[r²SCAN+rVV10] YScTe3 (No. 148): ρ = 5.25 g/cm³, E_hull (compound itself excluded from the hull) = 52 meV per atom, cohesive energy of the solid = 4.73 eV per atom
[r²SCAN] Co2CuGa4 (No. 123), (110) slab: work function Φ = 4.35 eV
[r²SCAN+rVV10] ZnAlPO (P1): magnetization M = 0.00 Bohr magnetons per atom
[r²SCAN] Ag3GaI6 (C2): modulus of elasticity in shear = 5 GPa, Young's modulus = 12 GPa
[r²SCAN+U] LaMo2O6 (P21): average volume per atom = 14.0 Å³ per atom
[GGA-PBEsol] Cr2Ru3Al (No. 164), (10-13) slab: specific surface energy = 2.81 J/m^2
[GGA-PBEsol] Fe15Ni17 (No. 166): modulus of elasticity in shear = 86 GPa, Young's modulus = 227 GPa
[r²SCAN+rVV10] NiPtTaTe2 (Pnma): magnetization M = 0.00 Bohr magnetons per atom
[r²SCAN+rVV10] Mg3(BO3)N (No. 160), without spin polarization: heat of formation = -2.27 eV per atom
[r²SCAN] VOsSi (No. 62): magnetization M = 0.00 Bohr magnetons per atom
[r²SCAN] CrPt (No. 12): bulk modulus B = 175 GPa
[r²SCAN+U] LiNiMnRuO6 (No. 146), (10-14) slab (remark: may be polar): specific surface energy = 1.16 J/m^2
[r²SCAN+U] Mn ferrite (MnFe2O4) (No. 7): average volume per atom = 14.3 Å³ per atom; vs observed: MnFe2O4 (Fd-3m): volume 10.96 Å³/atom (diffraction)
[r²SCAN+U] Ni2FeSbO6 (No. 146): highest magnetic moment on any atom = 3.92 μB, magnetization = 0.11 T, energy change from FM to the most stable non-FM ordering = -61 meV per magnetic atom
[r²SCAN] RbKAgO(NO3) (No. 29): ρ = 3.60 g/cm³, E_hull (compound itself excluded from the hull) = 64 meV per atom, cohesive energy of the solid = 3.49 eV per atom
[r²SCAN+U+rVV10] TiN2O6 (P1): ρ = 2.42 g/cm³, E_hull (compound itself excluded from the hull) = 25 meV per atom
[r²SCAN] CoPt (No. 194): ρ = 15.71 g/cm³, E_hull (compound itself excluded from the hull) = 101 meV per atom, cohesive energy of the solid = 5.24 eV per atom, electronic DOS g(E_F) = 0.96 per eV per atom; vs observed: CoPt (P4/mmm): density 15.5 g/cm³ (permanent magnet grade)
[r²SCAN] Ti2V5Al (No. 123): ρ = 5.13 g/cm³, E_hull (compound itself excluded from the hull) = 23 meV per atom, cohesive energy of the solid = 4.70 eV per atom, electronic DOS g(E_F) = 0.25 per eV per atom
[r²SCAN] Sc3Ge (No. 62): heat of formation = -0.56 eV per atom
[r²SCAN] Rh3O4F (No. 8): modulus of elasticity in shear = 61 GPa, Young's modulus = 155 GPa
[r²SCAN+U+rVV10] Zn2VO(PO4)2 (No. 108): magnetization M = 0.00 Bohr magnetons per atom
[HSE] vanadium dioxide fluoride (VO2F) (No. 9): calculated band gap E_g = 3.31 eV
[r²SCAN] Mg2InO4 (No. 8): heat of formation = -2.27 eV per atom
[r²SCAN] Zr4PtSi4 (C2/m), (11-2) surface: work function Φ = 4.45 eV